ordered Hf0.5Zr0.5PtPd2 (space group P4/mmm) was studied in SevenNet-0 (machine-learned potential), where its ΔHf equals -0.93 eV per atom.
HfSnSe4 (space group P-3m1) (+2% biaxial strain in the (0001) plane) was studied in PET-OMAD-S+D3(BJ) (machine-learned potential), where its lowest zone-centre optic mode frequency (negative when imaginary) equals 30.56 cm^-1.
Within SevenNet-l3i5 (machine-learned potential), Cu2HgSnTe4 (space group Aem2) is found to have a Hill-averaged shear modulus GH of 13.94 GPa, an isotropic Young's modulus in the Voigt–Reuss–Hill (VRH) scheme of 37.61 GPa, a highest Γ-point phonon frequency of the simulation cell of 169.2 cm^-1, a configurational energy (I-42m ordering taken as zero) of 9.567 meV atom⁻¹, a ν (Hill average) of 0.349 and a longitudinal wave velocity of the polycrystalline aggregate of 3.063 km s⁻¹.
C11H7N (space group P21) (at 6 GPa) was studied in N12-SX, where its calculated lowest direct bandgap equals 3.172 eV.
Sb4S3Se2Te (space group P3m1) (+1.5% uniaxial strain along [1-100]) was studied in HSE06+D3, where its calculated lowest direct bandgap equals 0.757 eV, its strain energy equals 1.093 meV atom⁻¹ and its tension-positive uniaxial stress equals 0.823 GPa.
Within r2SCANh, Ruddlesden-Popper Sr2TiO4 is found to have a calculated energy band gap of 3.24 eV. When it is measured, the band gap is 3.33 eV (Ruddlesden-Popper n=1 layered perovskite, tetragonal, powder, UV-Vis diffuse reflectance).
VFe2Pt2 (space group C2/m) (+2% uniaxial strain along [010], other dimensions held) was studied in PET-OMat-S (machine-learned potential), where its strain energy equals 3.355 meV atom⁻¹ and its tension-positive uniaxial stress equals 3.977 GPa.
Within DFT (PBEsol), Dy2CuGa (space group P4/mmm) (-0.75% uniaxial strain along [001]) (remark: not the ground state) is found to have a lattice parameter along the a axis of 3.461 angstrom, a c-axis length of 7.003 angstrom, a density of 9.069 g cm⁻³, a mean nearest-neighbor separation of 2.991 angstrom, a smallest first-neighbour distance of copper of 2.971 angstrom and a maximum distance from Cu to its first-shell neighbors of 2.971 angstrom.
Ti4TaAl5 (space group P4/mmm) was studied in EAM (force field) (remark: doubtful: it relaxed to a cell whose proportions differ from the given one's by over 8%; without LO-TO splitting), where its highest-frequency Γ mode without LO–TO splitting equals 282 cm^-1.
SbSeCl (space group P21/m) was studied in r2SCAN+D3(BJ), where its calculated energy band gap equals 1.02 eV.
La2Ni4AuSi3 (space group P-4m2) was studied in SevenNet-l3i5 (machine-learned potential) (remark: without LO-TO splitting), where its highest-frequency Γ mode without LO–TO splitting equals 343 cm^-1.
ordered Ga0.5Al0.5As (space group P3m1) (on the lattice of InAlAs2) was studied in r2SCAN meta-GGA, where its mean nearest-neighbor separation equals 2.545 angstrom and its average distance from the Ga site to its 4 nearest neighbors equals 2.554 angstrom.
ordered RbAu3Sn0.5Ge0.5 (space group R3m) was studied in DFT-LDA, where its calculated energy band gap equals 0.00 eV.
Ba2La2O5 (space group P4/mmm) (on the lattice of Ba2Y2O5) was studied in HSE06 hybrid DFT, where its electron effective mass m* equals 0.65 m₀.
Within r2SCAN meta-GGA, V3B2 (space group P4/mbm) (+1.6% biaxial strain in the (001) plane) is found to have a cell volume per atom of 10.0 Å3/atom. Experiment gives unstrained V3B2 (P4/mbm) a volume of 10.02 Å³/atom (diffraction).
TiCo2 (space group I41/amd) was studied in DFT-LDA, where its average DOS within approximately ±0.4 eV of the Fermi level equals 1.126 states/eV per atom.
Within SevenNet-0 (machine-learned potential), Ni5Au2Sn (space group I4/mmm) (remark: without LO-TO splitting) is found to have a highest-frequency Γ mode without LO–TO splitting of 225 cm^-1.
Within r2SCAN meta-GGA, NbNi2Al8 (space group Immm) (+1.5% biaxial strain in the (100) plane) is found to have a strain energy of 4.098 meV atom⁻¹ and a mean in-plane stress (negative in compression) of 2.917 GPa.
Au3Cu3P2S8 (space group P1) was studied in MS0, where its calculated lowest direct bandgap equals 1.966 eV.
Within rVV10, α-O is found to have a lattice parameter along the a axis of 5.802 angstrom, a b of 3.350 angstrom, a c-axis length of 4.239 angstrom, a density of 1.536 g cm⁻³, a mean nearest-neighbor separation of 1.228 angstrom and a β (conventional cell) of 122.9 °. Experiment gives it a density of 1538 kg/m³ (α).
Within PET-OMat-S (machine-learned potential), Fe6InSi (space group P-6m2) is found to have a bulk modulus K of 131 GPa.
Within r2SCAN+rVV10, orthorhombic GeS (space group Pnma) is found to have a harmonic mean of the directional hole effective masses of 1.028 m₀ and a 50th-percentile optical transition energy of 4.397 eV. Experimentally, it has a hole mass of 1.59 m_e (orthorhombic layered, along b, 77 K, ARPES).
Within rVV10, C32H30O8S2 (space group P-1) (at 1.5 GPa) (remark: without LO-TO splitting) is found to have a highest-frequency Γ mode without LO–TO splitting of 3151 cm^-1.
MgV2O4 (space group I41/amd) was studied in DFT (PBEsol), where its magnetic moment equals 0.00 μB/atom.
Within MACE-MPA-0 (machine-learned potential), Mn2FePd6 (space group Fmmm) (remark: not the ground state) is found to have a cell volume per atom of 15.0 Å3/atom.
Within HSE06 hybrid DFT, Al4CN2S (space group I-42m) is found to have a calculated energy band gap of 1.82 eV.
ScNb4Fe5 (space group P4/mmm) (+2.4% uniaxial strain along [100]) was studied in DFT (PBEsol), where its average DOS within approximately ±0.2 eV of the Fermi level equals 0.832 states/eV per atom, its spin polarization near EF equals 62.26 %, its largest on-site spin moment equals 1.157 Bohr magnetons, its strain energy equals 4.499 meV atom⁻¹ and its tension-positive uniaxial stress equals 4.743 GPa.
Within PET-OMat-S (machine-learned potential), Zr3CrSe6 (space group R-3) is found to have a ΔHf of -1.19 eV per atom.
Within r2SCAN meta-GGA, In2Al4AsPSb4 (space group Cm) (+2.25% shear strain between [001] and [010]) is found to have a strain energy of 1.497 meV atom⁻¹ and a shear stress σs of 0.745 GPa.
Within PET-OMat-S (machine-learned potential), Pt2Ni2AgRu3 (space group P1) is found to have a ΔHf of 0.19 eV per atom.
In2AlPAs2 (space group Imm2) was studied in DFT (PBEsol), where its cell volume per atom equals 25.3 Å3/atom.
NiAs-type AuSn was studied in r2SCAN meta-GGA, where its C13 equals 61.45 GPa, its C33 equals 156.7 GPa, its C44 equals 25.41 GPa, its ν (Hill average) equals 0.378, its longitudinal wave velocity of the polycrystalline aggregate equals 3.194 km s⁻¹ and its polycrystalline shear wave velocity equals 1.415 km s⁻¹. Experiment gives it a Poisson's ratio of 0.3 (δ, polycrystal, resonance).